Simulation summary

Within SCAN, Ti₂AlN MAX phase is found to have a longitudinal sound velocity of 8.85 km/s, a transverse sound velocity of 5.46 km/s and a θ_D of 762 K. Measurements on Ti2AlN (P63/mmc) find a longitudinal speed of sound of 8553 m/s, or 8.553 km/s (211 MAX phase), a transverse speed of sound of 5.328 km/s (polycrystal, resonant ultrasound spectroscopy) and a Debye temperature of 730 K (polycrystal, from elastic constants, ultrasonic pulse echo).
Within vdW-DF3-opt2, m-GaTe is found to have a longitudinal sound velocity of 2.88 km/s, a transverse sound velocity of 1.68 km/s and a θ_D of 169 K. Measurements on it find a Debye temperature of 158 K (monoclinic).
Within revPBE+D3, EuIn2As2 (space group P63/mmc) is found to have a longitudinal sound velocity of 3.61 km/s, a transverse sound velocity of 2.02 km/s and a θ_D of 223 K.
Tl (space group P6₃/mmc) was studied in DFT (r2SCAN), where its longitudinal sound velocity equals 1.89 km/s, its transverse sound velocity equals 0.719 km/s and its θ_D equals 76.0 K. Experimentally, it has a longitudinal speed of sound of 1630 m/s (293 K), a transverse speed of sound of 480 m/s and a Debye temperature of 96 K (hexagonal).
Within optB88-vdW, CsSCN (space group Pnma) is found to have a longitudinal sound velocity of 2.78 km/s, a transverse sound velocity of 1.35 km/s and a θ_D of 149 K. Experiment gives it a Debye temperature of 132 K (from elastic constants, from room-temperature ultrasonic elastic constants).
Within r2SCAN+D4, BaSn5 (space group P6/mmm) is found to have a longitudinal sound velocity of 3.02 km/s, a transverse sound velocity of 1.52 km/s and a θ_D of 159 K. In the lab, BaSn5 (P6/mmm) shows a Debye temperature of 182.5 K (hexagonal, AlB2-derived variant, single crystal, calorimetric, relaxation heat capacity).
Within rVV10, GdRh (space group Pm-3m) is found to have a longitudinal sound velocity of 3.77 km/s, a transverse sound velocity of 1.73 km/s and a θ_D of 210 K. Experimentally, it has a Debye temperature of 198 K (CsCl type, polycrystal, calorimetric, heat pulse calorimetry).
cubic Si₃N₄ was studied in r2SCAN+D3, where its longitudinal sound velocity equals 13.1 km/s, its transverse sound velocity equals 8.27 km/s and its θ_D equals 1331 K. Experiment gives it a longitudinal speed of sound of 12.55 km/s (cubic spinel (gamma), ceramic, Brillouin scattering) and a transverse speed of sound of 7.84 km/s (cubic spinel (gamma), ceramic, Brillouin scattering). Experiment gives Si3N4 (phase not stated) a Debye temperature of 1248 K.